Calculated properties

crystal; space group; functional; result; experimental value
C16H14N2O2S; P-1, triclinic; r2SCAN+rVV10; energy of formation -0.11 eV/atom; -
MgNiAu2; P4/mmm, tetragonal; r2SCAN; bulk modulus 137 GPa; -
Bi2ZnO4; C2/m, monoclinic; r2SCAN shifted to the HSE06 gap; "refractive index at long wavelengths 2.27; electronic permittivity 5.16; refractive index at 589 nm 2.36; birefringence at long wavelengths 0.120; birefringence at 589 nm 0.129; Abbe number 20"; -
Rb2LiPa2Se6; C2/m; r2SCAN+rVV10; magnetisation 0.033 T; -
KYMgBr6; P-31c; r2SCAN+rVV10; "elastic constant (C11) 38.7 GPa; elastic constant (C12) 19.0 GPa; elastic constant (C13) 12.3 GPa; elastic constant (C33) 16.5 GPa; elastic constant (C44) 8.5 GPa; elastic constant (C15) 4.6 GPa"; -
Tl2SiSeS2; P-1; r2SCAN+rVV10; "shear modulus 9.6 GPa; Young's modulus 25.1 GPa; Poisson ratio 0.31; density 6.02 g/cm³; hydrostatic bulk modulus 21.3 GPa; universal anisotropy index 3.0"; -
Ti2NbMn2; Cmcm, orthorhombic; r2SCAN; energy of formation -0.04 eV/atom; -
CsNpTiTe5; Pmma, orthorhombic; HSE06; theoretical band gap 0.00 eV; -
Sr3Ca2Si2N6; C2/c, monoclinic; r2SCAN; "hole mass (at 5° from a) 0.67 m_e; hole mass (at 5° from the normal to the ab plane) 1.6 m_e; hole mass (along b) 5.4 m_e"; -
PbSnF6; R-3; r2SCAN; "mean Bader charge (Pb) 1.70 e; mean Bader charge (Sn) 2.84 e; mean Bader charge (F) -0.76 e"; -
CaIn15Sn4; P4/mmm, tetragonal; r2SCAN; "absorption of a small sphere in water (400 to 700 nm) 4.8 μm²/μm³; absorption of a small sphere in water (700 to 1350 nm) 1.3 μm²/μm³"; -
sodium pentafluoroantimonate(III) (Na2SbF5); P212121, orthorhombic; HSE06; "theoretical least direct gap 6.26 eV; theoretical band gap with spin-orbit coupling 6.21 eV; theoretical least direct gap with spin-orbit coupling 6.23 eV"; -
C7H12O6; P21; r2SCAN+rVV10; volume 8.1 Å³/atom; -
SrPd4P6; C2/c, monoclinic; r2SCAN; "electron density of states mass 0.50 m_e; effective density of conduction states at 300 K 8.9e+18 per cm³; distance to the next conduction band 0.75 eV; hole mass 0.43 m_e; hole density of states mass 1.5 m_e; effective density of valence states at 300 K 4.7e+19 per cm³"; -
CrFe2Pt; P4/mmm, tetragonal; r2SCAN; "site moments (Cr) -3.21 μB; site moments (Fe) 2.79 μB; site moments (Pt) 0.08 μB"; -
HgCdGeO4; Cmcm, orthorhombic; r2SCAN; "electrons per atom (filled shells, Hg 5d) 9.8; band centre from the valence band top (filled shells, Hg 5d) -5.05 eV; electrons per atom (filled shells, Cd 4d) 9.9; band centre from the valence band top (filled shells, Cd 4d) -6.11 eV; electrons per atom (filled shells, Ge 4s) 0.5; band centre from the valence band top (filled shells, Ge 4s) -7.00 eV"; -
iron dinitride (FeN2); Pnnm, orthorhombic; r2SCAN; "states at the Fermi level per eV per atom of its element (Fe 3d) 0.45; states at the Fermi level per eV per atom of its element (N 2p) 0.087"; -
Sc2MgPd4Al; P4/mmm, tetragonal; r2SCAN; "colour CIELAB (L*) 71; colour CIELAB (a*) 5; colour CIELAB (b*) 10; colour CIELAB (C*) 11"; -
Cs2LiAgCl4; P4mm, tetragonal; r2SCAN+rVV10; "mean Bader charge (Cs) 0.86 e; mean Bader charge (Li) 0.91 e; mean Bader charge (Ag) 0.55 e; mean Bader charge (Cl) -0.79 e"; -
CaY2Au; Cmcm, orthorhombic; r2SCAN; energy of formation -0.45 eV/atom; -
Mg4Mo3O12; Pnma, orthorhombic; r2SCAN+U; "electrons per atom (filled shells, Mo 4d) 3.5; band centre from the valence band top (filled shells, Mo 4d) -5.80 eV; electrons per atom (filled shells, O 2p) 5.0; band centre from the valence band top (filled shells, O 2p) -4.54 eV"; -
Sr7Pt3; Pnma; r2SCAN; volume 34.9 Å³/atom; volume = 34.24 Å³/atom (diffraction)
CaLaFeTiO6; Pc, monoclinic; HSE06; sizes of the largest moments within atomic spheres (Fe) 4.03 μB; -
Sr2Al3Sn; R-3m, rhombohedral; r2SCAN; "electrons per atom (filled shells, Al 3p) 2.4; band centre from the Fermi level (filled shells, Al 3p) -2.72 eV; electrons per atom (filled shells, Sn 5s) 1.5; band centre from the Fermi level (filled shells, Sn 5s) -7.25 eV; electrons per atom (filled shells, Sn 5p) 3.3; band centre from the Fermi level (filled shells, Sn 5p) -2.51 eV"; -